Relaxed structures from a DFT study of O on S's site in Sb2S3 (Pnma)

They can include metastable forms and reference structures, such as a clean host or a free molecule. Learned potentials proposed many of the starting structures, and made any amorphous part.

A periodic cell (OS35Sb24), relaxed in r2SCAN+rVV10 with forces of up to 0.23 eV/Å left:
60
Lattice="0 0 -11.2231 0 -11.4668 0 -11.522 0 0" pbc="T T T"
Sb -3.884 -10.238 -11.202
Sb -9.408 -6.974 -10.462
Sb -5.549 -6.843 -10.463
Sb -1.592 -6.954 -10.279
S -9.632 -1.455 -10.168
S -1.942 -1.452 -10.171
S -5.801 -1.427 -10.17
S -1.986 -9.276 -9.48
S -5.726 -9.164 -9.549
S -9.551 -9.178 -9.387
O -0.165 -6.82 -8.852
Sb -7.701 -2.539 -8.894
Sb -3.871 -2.522 -8.894
Sb -0.025 -2.542 -8.903
S -7.55 -6.241 -8.743
S -3.822 -6.221 -8.676
Sb -0.02 -8.235 -7.415
S -7.698 -0.522 -7.377
S -3.865 -0.512 -7.375
S -0.017 -0.539 -7.379
Sb -7.68 -8.228 -7.185
Sb -3.838 -8.211 -7.132
S -9.601 -3.436 -6.604
S -5.767 -3.429 -6.604
S -1.94 -3.431 -6.608
S -9.658 -7.079 -6.127
S -1.888 -7.118 -6.002
S -5.759 -7.129 -5.855
Sb -9.622 -1.167 -5.619
Sb -5.781 -1.158 -5.629
Sb -1.925 -1.17 -5.616
Sb -3.833 -4.551 -4.85
Sb -7.674 -4.546 -4.856
Sb -11.517 -4.564 -4.847
S -7.721 -9.957 -4.611
S -0.021 -10.032 -4.609
S -3.869 -9.972 -4.521
S -7.697 -2.282 -3.861
S -3.848 -2.283 -3.853
S -0.017 -2.285 -3.88
Sb -9.65 -8.941 -3.351
Sb -5.776 -8.851 -3.319
Sb -1.896 -8.921 -3.279
S -9.609 -5.208 -3.106
S -5.762 -5.185 -3.095
S -1.914 -5.212 -3.102
S -1.884 -10.956 -1.8
S -9.609 -10.935 -1.804
S -5.858 -10.881 -1.793
Sb -9.601 -3.213 -1.551
Sb -5.752 -3.178 -1.575
Sb -1.905 -3.218 -1.552
S -11.498 -8.045 -0.953
S -7.761 -7.957 -0.953
S -3.787 -8.014 -1.037
S -11.511 -4.335 -0.289
S -7.674 -4.295 -0.304
S -3.84 -4.287 -0.304
Sb -0.032 -10.363 -0.082
Sb -7.672 -10.281 -0.028
